First-principles data

zincblende HgSe [F4̄3m]
functional: DFT-r2SCAN
Hill shear modulus: 13.61 GPa
aggregate Young's modulus Y (VRH): 37.43 GPa
C11: 59.46 GPa
C12: 45.38 GPa
C44: 21.11 GPa
ν_VRH: 0.375
measured: shear modulus = 14.8 GPa (isotropic average of measured elastic constants), C11 = 62.2 GPa (zinc blende, 292 K, ultrasound), C12 = 51.05 GPa (0 K, 10 MHz ultrasonic pulse-echo), C44 = 22 GPa (at 300 K, by pulse-echo sound-velocity measurements), Poisson's ratio = 0.361 (isotropic average of measured elastic constants)

Sr₂RuSnO₆ [C2/m]
functional: MACE-MPA-0 (machine-learned potential)
Hill shear modulus: 46.67 GPa
aggregate Young's modulus Y (VRH): 126.1 GPa
ν_VRH: 0.351
longitudinal wave velocity of the polycrystalline aggregate: 5.749 km s⁻¹
polycrystalline shear wave velocity: 2.756 km s⁻¹
Debye temperature from elastic wave velocities: 389.7 K